1. Ca₅As₃H (P6₃/mcm): HSE06 computed minimum direct band gap 1.16 eV, density 3.43 g/cm3, decomposition energy (negative if stable) -25 meV/atom
2. YFeNiPt₃ (P-6m2): r2SCAN volume 16.7 Å3/atom
3. K₄SrU₃O₁₂ (Im-3m): r2SCAN+rVV10 lowest optical phonon frequency -65 1/cm, highest Γ-point phonon frequency including LO–TO splitting 796 1/cm
4. Zr5Pb3Sb (P63/mcm): PBEsol, quasi-harmonic to first order orientationally averaged linear TEC α at T = 300 K (GGA-PBEsol) 10.0 10⁻⁶/K, average αL (PBEsol, 300–1000 K) 10.4 10⁻⁶/K, average Grüneisen parameter at 300 K (PBEsol) 1.79, PBEsol temperature derivative of pressure at constant volume at 300 K 3.22 MPa/K
5. gallium oxyhydroxide (GaO(OH)) (R3m): r2SCAN+D4 volume 8.7 Å3/atom [experiment: GaO(OH) (Pnma): volume 8.19 Å³/atom (diffraction)]
6. BaPb₂S₃ (P-3m1): r2SCAN+rVV10 density 6.34 g/cm3, decomposition energy (negative if stable) 19 meV/atom, atomization energy per atom 4.19 eV per atom
7. AlIrS (P2₁3): r2SCAN Fermi-level density of states 0.531 per eV per atom
8. zinc-blende lithium chloride: HSE06 computed bandgap energy 7.45 eV [experiment: LiCl (rock salt, Fm-3m): band gap 9.4 eV (mostly low-temperature values)]
9. LaDyAl₂O₆ (R32): r2SCAN (remark: 4f moments left out) magnetic moment 0.00 Bohr magnetons per atom
10. CsTaWO₆ (Ima2): r2SCAN computed minimum direct band gap 3.78 eV
11. BaMoOsP2 (I-4m2): linear response in PBEsol λe-ph 0.58
12. BaPt(CN)₄ (P4/mmm): the Bethe-Salpeter equation (on r2SCAN's bands) BSE binding energy of the lowest singlet exciton 1.231 eV, energy of the first bright exciton relative to the lowest singlet exciton 0.000 meV, total oscillator strength of the first bright excitonic transition 1.00 per nm³, polarization-maximized oscillator strength of the lowest bright excitonic transition 3.0 per nm³, singlet–triplet exchange splitting of the lowest exciton 291.3 meV
13. NbPSe (Immm): HSE06 volume 17.2 Å3/atom [experiment: volume 17.15 Å³/atom (diffraction)]
14. Cu2GaAlS4 (I-4): DD-r2SCANH with spin-orbit coupling excess of the smallest direct bandgap over the fundamental bandgap at the DD-r2SCANH level 0.00 eV
15. TlAs₂O₆ (P-31m): r2SCAN density 6.75 g/cm3, decomposition energy (negative if stable) 56 meV/atom, atomization energy per atom 3.94 eV per atom, Fermi-level density of states 0.23 per eV per atom
16. LiBeSi₂P (P3m1): r2SCAN enthalpy of formation -0.28 eV per atom